Formula; Space group; Case; Functional; Remark; Result; experimental value
wurtzite LiF; -; -2% isotropic strain within the (0001) plane; PET-OMAD-S (machine-learned potential); -; volume per atom 9.8 Å3/atom; unstrained LiF (Fm-3m): volume 8.17 Å³/atom (diffraction)
AuCu3-type ScPd₃; -; -; DFT (PBEsol); -; "near-Fermi-level density of states (DOS, window half-width ≈ 0.2 eV) 0.727 states/eV per atom; mean Fermi velocity ⟨v_F⟩ 3.529 10⁵ m/s; arithmetic mean of the Voigt and Reuss shear moduli 71.34 GPa; VRH-averaged elastic modulus E 187.6 GPa; second-order elastic constant C11 229.2 GPa; second-order elastic constant C12 138.6 GPa"; -
trigonal Ga₂AlP₃; P3m1; -; DFT (PBEsol); -; volume per atom 20.2 Å3/atom; -
alpha-cristobalite GeO₂; -; -; DFT (LDA); doubtful: it includes the strain energy of another functional's geometry; E_f -1.83 eV/atom; GeO2 (phase not stated): formation enthalpy -580 kJ/mol (298 K)
cubic RhCo; Pm-3m; -; MS2; doubtful: it includes the strain energy of another functional's geometry; E_f -0.04 eV/atom; -
orthorhombic Fe₂PtNi; Pmmm; -; PET-OMat-S (machine-learned potential); -; volume per atom 12.7 Å3/atom; -
tetragonal ZrSiO₄; P-42₁m; -; DFT (r2SCAN); doubtful: it includes the strain energy of another functional's geometry; E_f -3.15 eV/atom; ZrSiO4 (zircon, I41/amd): formation enthalpy -2023.8 kJ/mol (298 K)
Ca4VO6; R-3c; -; PBE+U; -; maximum site-projected spin moment 0.960 μB; -
CoB; Pnma; at 5 GPa; DFT (r2SCAN); -; theoretical energy band gap 0.00 eV; CoB (Pnma) at ambient pressure: band gap 0 eV (a metal, no gap)
cubic CaTiO3; Pm-3m; -; DFT (PBEsol); -; "mass density 3.960 g/cm^3; average distance from each atom to its closest neighbor 2.084 Å; lattice parameter a 3.849 Å; average distance from the Ca site to its 12 nearest neighbors 2.721 Å"; "a = 3.81 Å (E2_1 (perovskite type), listed as cubic, diffraction); CaTiO3 (perovskite, Pnma): density 4 g/cm³ (specific gravity)"
tetragonal Cu₂AsCl; P4mm; -; SCAN; -; "near-Fermi-level density of states (DOS, window half-width ≈ 0.2 eV) 0.289 states/eV per atom; mean Fermi velocity ⟨v_F⟩ 5.460 10⁵ m/s"; -
NiCdGe8; C222; -; DFT (PBEsol); -; "mass density 6.925 g/cm^3; average distance from each atom to its closest neighbor 2.498 Å; lattice parameter a 5.972 Å; lattice parameter b 10.04 Å; length of lattice vector c 6.016 Å; average distance from the Ge site to the atoms in its nearest-neighbour shell 2.471 Å"; -
monoclinic MoReS₄; Cm; +2.4% strain along [010], no Poisson relaxation; PBE+D3(BJ); -; "near-Fermi-level density of states (DOS, window half-width ≈ 0.2 eV) 0.514 states/eV per atom; E_strain 4.674 meV/atom; uniaxial stress (tension positive) 3.320 GPa"; -
fluorite-type SiO₂; -; -; non-SCC DFTB (tight binding); -; volume per atom 7.5 Å3/atom; SiO2 (P3221): volume 12.55 Å³/atom (diffraction)
RuCo11; Pmm2; -3% biaxial strain in the (001) plane, other dimensions held; DFT (r2SCAN); -; "near-Fermi-level density of states (DOS, window half-width ≈ 0.4 eV) 0.823 states/eV per atom; near-E_F spin polarization -55.84 %; maximum site-projected spin moment 1.908 μB"; -
trigonal Ru₃Ir₂Co; P-3m1; -0.75% uniaxial strain parallel to [0001]; DFT (PBEsol); -; volume per atom 13.1 Å3/atom; -
L12 Pd₃Au; -; +2% isotropic strain within the (110) plane; DFT (PBEsol); without LO-TO splitting; highest optical phonon frequency at Γ 208 cm-1; -
rhombohedral SnSi₃O₈; R3m; -; DFT (PBE); -; electron band mass 0.77 m₀; -
hexagonal HfZrN₂; P-6m2; -; DFT (PBE); -; near-Fermi-level density of states (DOS, window half-width ≈ 0.2 eV) 0.269 states/eV per atom; -
cubic Mg₂CeLa; Fm-3m; -1% isotropic strain within the (001) plane; PET-OMat-S (machine-learned potential); -; "E_strain 0.471 meV/atom; average in-plane normal stress (+ tensile, − compressive) -0.251 GPa"; -
wurtzite BP; P63mc; -; GW (G₀W₀@PBE); -; theoretical energy band gap 1.75 eV; BP (zinc blende, F-43m): band gap 2.0 eV
rhombohedral CsLuS₂; R-3m; -; PBE+D3; -; theoretical minimum vertical band gap 2.791 eV; -
Zn4SnGeSi2N8; P1; -1% biaxial strain in the (001) plane; DFT (LDA); -; theoretical minimum vertical band gap 2.292 eV; -
monoclinic Ta₂Nb₃N₅; C2/m; -; PET-OMat-S (machine-learned potential); -; E_f -0.93 eV/atom; -
trigonal InFeNAs; P3m1; -; DFT (r2SCAN); -; "mass density 6.732 g/cm^3; average distance from each atom to its closest neighbor 2.085 Å; lattice parameter a 2.988 Å; length of lattice vector c 8.282 Å; average distance from the Fe site to its 3 nearest neighbors 1.802 Å"; -
trigonal LaAgOSe; P3m1; -; DFT (PBEsol); -; "second-order elastic constant C11 111.8 GPa; second-order elastic constant C12 89.36 GPa; second-order elastic constant C13 32.68 GPa; second-order elastic constant C33 150.3 GPa; second-order elastic constant C44 -3.25 GPa"; -
monoclinic V₅P₄Br₄; Cm; -; DFT (PBE); -; volume per atom 18.9 Å3/atom; -
MoReS2Se2; P-6m2; -; DFT (LDA); -; near-Fermi-level density of states (DOS, window half-width ≈ 0.2 eV) 0.527 states/eV per atom; -
NbS₂I₂; -; nanosheet; DFT (LDA); -; VBM depth below vacuum 5.72 eV; -
MoSSe; -; nanosheet; hybrid DFT (HSE06); -; theoretical energy band gap 2.08 eV; -
monoclinic AgH₄GaO₄; P2/m; -; PBE+D3(BJ); -; electron band mass 0.36 m₀; -
LaRu3Si2; P6/mmm; -3% uniaxial strain along [0001]; MACE-MPA-0 (machine-learned potential); -; lowest optical phonon frequency at Γ (imaginary shown as negative) 64.77 cm-1; -